{"compound": "AgGaTe2", "space_group": "Ama2", "method": "PBEsol", "cell length a [Å]": 8.850, "unit-cell edge length b [Å]": 8.816, "length of lattice vector c [Å]": 12.32, "density [g cm⁻³]": 5.982, "average nearest-neighbor distance ⟨d_NN⟩ [Å]": 2.641, "experimental value": "AgGaTe2 (chalcopyrite, I-42d): density 6.05 g/cm³ (X-ray)"}
{"compound": "InGaAl2P4", "space_group": "P-42m", "system": "-3.6% uniaxial strain along [001], other dimensions held", "method": "GFN1-xTB (tight binding)", "elastic strain energy [meV atom⁻¹]": 9.429, "stress along the uniaxial loading direction (positive for tension) [GPa]": -3.730}
{"compound": "rock-salt ScN", "space_group": "Fm-3m", "method": "PBE", "bulk elastic modulus [GPa]": 199, "experimental value": "bulk modulus 221 GPa (powder, synchrotron XRD in a diamond anvil cell to 53.9 GPa)"}
{"compound": "CdZnSnO4", "space_group": "Pmma", "system": "+0.8% isotropic strain within the (001) plane", "method": "SevenNet-0 (machine-learned potential)", "V/N [A^3/atom]": 13}
{"compound": "ScCo4Al8", "space_group": "I4/mmm", "system": "-0.8% isotropic strain within the (110) plane", "method": "PBEsol", "lattice strain perpendicular to the (110) planes [%]": 0.471}
{"compound": "alpha-Hf", "method": "r2SCAN", "V/N [A^3/atom]": 22, "experimental value": "volume 22.35 Å³/atom (diffraction)"}
{"compound": "Na2PdC2", "space_group": "P-3m1", "method": "PBEsol", "calculated bandgap [eV]": 0.7, "experimental value": "smallest direct gap 2.09 eV (powder, diffuse reflectance)"}
{"compound": "ordered In0.8Al0.2P", "space_group": "Imm2", "system": "under 2 GPa", "method": "PBEsol", "directionally averaged hole effective mass (harmonic mean) [mₑ]": 0.183}
{"compound": "CaCdPb", "space_group": "P-62m", "method": "WC", "density of states N(E) averaged over approximately E_F ± 0.2 eV [states/eV per atom]": 0.199}
{"compound": "BeCdSeTe", "space_group": "P3m1", "method": "PET-MAD-S 1.6 (machine-learned potential)", "V/N [A^3/atom]": 26}
{"compound": "FeTe", "system": "sheet", "method": "WC", "highest spin magnetic moment among all atomic sites [μB]": 1.903}
{"compound": "ordered Sn0.5Si1.5GeC", "space_group": "Cm", "method": "PET-OMAD-S (machine-learned potential)", "V/N [A^3/atom]": 16}
{"compound": "Ca2SnO4", "space_group": "Pbam", "method": "r2SCAN", "V/N [A^3/atom]": 13, "experimental value": "volume 13.02 Å³/atom (diffraction)"}
{"compound": "FeTe2", "space_group": "P63/mmc", "method": "rev-vdW-DF2", "total density of states (TDOS) at E_F [states/eV per atom]": 0.831, "DOS spin polarization near E_F [%]": -29.95, "highest spin magnetic moment among all atomic sites [μB]": 1.704, "relative total energy (Pnnm phase taken as zero) [meV atom⁻¹]": 180.7}
{"compound": "TlInPAs", "space_group": "Pmm2", "method": "PBE", "V/N [A^3/atom]": 29}
{"compound": "NiCuAl3", "space_group": "P3m1", "method": "revPBE", "calculated bandgap [eV]": 0.0}
{"compound": "PbSiCSn", "space_group": "Cm", "system": "under 0.5 GPa", "method": "r2SCAN", "calculated bandgap [eV]": 0.0}
{"compound": "quartz (SiO2)", "space_group": "P3121", "system": "+1.2% isotropic strain within the (0001) plane", "method": "Tersoff (force field)", "elastic strain energy [meV atom⁻¹]": 1.234, "average in-plane stress (tensile positive) [GPa]": 1.214}
{"compound": "Ti2GeO6", "space_group": "C222", "method": "r2SCAN", "calculated E_g (direct) [eV]": 4.174}
{"compound": "ZnGeNAs", "space_group": "P3m1", "system": "under 7.5 GPa", "method": "PBE+D3", "calculated bandgap [eV]": 0.0}
{"compound": "Pb5C3Ge2", "space_group": "P3m1", "system": "under 1.5 GPa", "method": "PBEsol", "V/N [A^3/atom]": 22}
{"compound": "MnFe2CoNi12", "space_group": "R-3m", "method": "PBEsol", "calculated bandgap [eV]": 0.0}
{"compound": "B2 RuAl", "space_group": "Pm-3m", "method": "CHGNet 0.3.0 (machine-learned potential)", "V/N [A^3/atom]": 13, "experimental value": "volume 13.39 Å³/atom (diffraction)"}
{"compound": "YAlO3", "space_group": "R-3c", "system": "-2% isotropic strain within the (0001) plane", "method": "WC", "calculated E_g (direct) [eV]": 5.150}